{"formula": "InAlPAs", "sg": "P3m1", "case": "-0.8% biaxial strain in the (0001) plane", "xc": "GGA-PBE", "volume per atom [Å³ per atom]": 25}
{"formula": "Ba2Si3C", "sg": "R32", "xc": "GGA-PBE", "volume per atom [Å³ per atom]": 26}
{"formula": "CoZnTe2", "sg": "R3m", "case": "+3% uniaxial strain along [1-100]", "xc": "MACE-MPA-0 (machine-learned potential)", "volume per atom [Å³ per atom]": 27}
{"formula": "TiZrGe", "sg": "Cmcm", "case": "+1.2% biaxial strain in the (001) plane", "xc": "GGA-PBEsol", "volume per atom [Å³ per atom]": 18}
{"formula": "cesium hexachlorotitanate (Cs2TiCl6)", "sg": "Fm-3m", "case": "at 2 GPa", "xc": "r²SCAN", "volume per atom [Å³ per atom]": 27, "lab value": "Cs2TiCl6 (Fm-3m) at ambient pressure: volume = 29.64 Å³/atom (diffraction)"}
{"formula": "OsTcO6", "sg": "P4/mmm", "case": "+1.5% uniaxial strain along [001]", "xc": "PET-OMAD-S (machine-learned potential)", "volume per atom [Å³ per atom]": 13}
{"formula": "ordered AlP0.875Sb0.125", "sg": "Cm", "xc": "PET-OMat-S (machine-learned potential)", "volume per atom [Å³ per atom]": 22}
{"formula": "La2ScAlO6", "sg": "P4/mmm", "case": "at 4.5 GPa", "xc": "GGA-PBEsol", "volume per atom [Å³ per atom]": 12}